## In4NiCuAg6 (Cm, monoclinic)
DFT (LDA) results
mixing energy relative to Ag3CuIn2 and Ag3NiIn2 in the Amm2 structure: 1.752 meV atom⁻¹

## Zn4Cd4S5Se3 (P3m1, trigonal)
DFT (r2SCAN) results
electron effective mass: 0.15 m0

## cadmium nitride (R-3c, rhombohedral)
DFT (r2SCAN) results
crystallographic density D_x: 7.775 g/cc
average nearest-neighbor distance: 2.255 Å
length of lattice vector a: 5.822 Å
lattice constant c: 15.95 Å
average Cd-site bond length (4 nearest neighbors): 2.347 Å
experiment: Cd3N2 (Ia-3): density 7.67 g/cm³

## Cs2PtF4Cl2 (I4/mmm)
DFT (LDA) results
remark: doubtful: it includes the strain energy of another functional's geometry
heat of formation: -2.1 eV atom⁻¹

## ScPdNi4 (F-43m)
SevenNet-0 (machine-learned potential) results
G_VRH: 47.44 GPa
modulus of elasticity (Hill average): 131.2 GPa
C11: 240.5 GPa
C12: 159.3 GPa
C44: 52.66 GPa
Poisson's ratio (Hill): 0.383

## AuNaH2 (R-3m, rhombohedral)
PBEsol+D3 results
computed direct band gap: 1.563 eV

## WC-type tungsten mononitride, +1% biaxial strain in the (10-10) plane
hybrid DFT (HSE06) results
V/N: 10 Å³ per atom
experiment: unstrained WN (P-6m2): volume 10.23 Å³/atom (diffraction)

## TaNbAu2 (P4/mmm)
DFT (PBEsol) results
C44: 128.5 GPa
direction-averaged ω_p: 6.697 eV
in-plane Drude plasma frequency: 7.325 eV
bare c-axis plasma frequency ω_p,c: 5.219 eV
orientationally averaged ρλ figure of merit: 7.177 10⁻¹⁶ Ω m²
basal-plane ρλ: 5.856 10⁻¹⁶ Ω m²

## TiW3B4 (Pmm2)
DFT (r2SCAN) results
computed electronic band gap: 0.0 eV

## La3Zn2 (Immm)
SG4 results
remark: without LO-TO splitting
maximum zone-center phonon frequency (no LO-TO splitting): 155 cm⁻¹

## BaNiZnBr6 (P312)
DFT (r2SCAN) results
remark: without LO-TO splitting
maximum zone-center phonon frequency (no LO-TO splitting): 184 cm⁻¹

## W2Co6AlCu3 (I4mm)
DFT (r2SCAN) results
remark: doubtful
heat of formation: 0.1 eV atom⁻¹

## chalcopyrite AgTlSe2 (I-42d)
DFT (r2SCAN) results
V/N: 29 Å³ per atom
experiment: AgTlSe2 (P-31m): volume 28.01 Å³/atom (diffraction)

## BeZnSnSiAs4 (I-4)
DFT (LDA) results
harmonic mean of the directional hole effective masses: 0.126 m0

## Sc2AlGaN4 (C2/m), +1.2% biaxial strain in the (001) plane
DFT (PBEsol) results
remark: without LO-TO splitting
maximum zone-center phonon frequency (no LO-TO splitting): 652 cm⁻¹

## hafnium trisulfide (P2_1/m, monoclinic), +4.5% uniaxial strain along [010]
r2SCAN+D3(BJ) results
computed electronic band gap: 1.5 eV
experiment: unstrained HfS3 (ZrSe3 type, P21/m): optical gap 1.95 eV (diffuse reflectance spectroscopy)

## FeB-type TiSi (Pnma), +3.38% shear strain between [100] and [010]
CHGNet 0.3.0 (machine-learned potential) results
remark: without LO-TO splitting
maximum zone-center phonon frequency (no LO-TO splitting): 364 cm⁻¹

## BaTe3 (P-421m)
hybrid DFT (HSE06) results
remark: doubtful: the result may owe much to the strain of another method's geometry
computed electronic band gap: 1.2 eV

## Mo5TiGe2 (P-4m2, tetragonal)
MACE-MPA-0 (machine-learned potential) results
heat of formation: -0.3 eV atom⁻¹

## Cs3WO3F3 (R3)
DFT (r2SCAN) results
G_VRH: 9.29 GPa
modulus of elasticity (Hill average): 25.47 GPa
C11: 45.13 GPa
C12: 31.24 GPa
C13: 26.53 GPa
C33: 39.09 GPa

## CdBe3S3Se (Pmm2), -1.5% uniaxial strain along [100]
DFT (r2SCAN) results
computed direct band gap: 3.144 eV

## InAuI2 (C2/m), -0.5% uniaxial strain along [100]
DFT (PBEsol) results
V/N: 38 Å³ per atom

## ZrV2CuN (P4/mmm), on the lattice of ZrTi2CuN
mBEEF results
computed electronic band gap: 0.0 eV

## InRh2Zn (Fm-3m, cubic), on the lattice of LiRh2In
PBEsol+D3(BJ)-ATM results
average DOS within approximately ±0.2 eV of the Fermi level: 0.303 states/eV per atom

## ZrV5Ga2N2 (Amm2)
PET-OMat-S (machine-learned potential) results
transverse acoustic velocity v_T in polycrystalline form: 3.386 km/s
elastic Debye temperature θ_D: 480.8 K

## TlCuAgInCl6 (R3)
DFT (PBEsol) results
V/N: 27 Å³ per atom

## NiPt2W (I4/mmm, tetragonal), on the lattice of TaPt2Ni
DFT (PBEsol) results
average DOS within approximately ±0.2 eV of the Fermi level: 0.712 states/eV per atom
average v_F: 3.341 10⁵ m/s
maximum atom-resolved spin moment: 0.000 μ_B
direction-averaged ω_p: 4.076 eV
in-plane Drude plasma frequency: 4.447 eV
bare c-axis plasma frequency ω_p,c: 3.207 eV

## ilmenite nickel(II) titanate, -1% uniaxial strain along [0001]
r2SCAN+rVV10 results
remark: not the ground state
maximum atom-resolved spin moment: 1.650 μ_B
strain energy: 0.712 meV atom⁻¹
longitudinal stress in uniaxial tension (+) or compression (−): -2.293 GPa
experiment: unstrained NiTiO3 (ilmenite, R-3): ordered moment 2.25 μB (for Ni)

## Au3Zr2 (P4/nmm, tetragonal)
DFT (r2SCAN) results
crystallographic density D_x: 13.36 g/cc
average nearest-neighbor distance: 2.898 Å
length of lattice vector a: 3.565 Å
lattice constant c: 15.13 Å
average Zr-site bond length (10 nearest neighbors): 2.987 Å

## Co3PdMn4 (Im-3m)
DFT (LDA) results
average DOS within approximately ±0.2 eV of the Fermi level: 0.899 states/eV per atom
spin polarization ratio near the Fermi energy: 61.28 %
maximum atom-resolved spin moment: 2.997 μ_B

## Zn3HgSe3Te (Pmm2, orthorhombic)
DFT (PBEsol) results
harmonic mean of the directional hole effective masses: 0.109 m0
G_VRH: 22.92 GPa
modulus of elasticity (Hill average): 60.67 GPa
Poisson's ratio (Hill): 0.323
aggregate compressional wave velocity V_P: 3.745 km/s

## Al2B6N5P3 (P3m1, trigonal), -4.5% biaxial strain in the (0001) plane, other dimensions held
DFT (r2SCAN) results
average nearest-neighbor distance: 1.670 Å
shortest center-to-vertex distance in the N coordination polyhedron: 1.536 Å
distance from nitrogen to the furthest atom in its first coordination sphere: 1.834 Å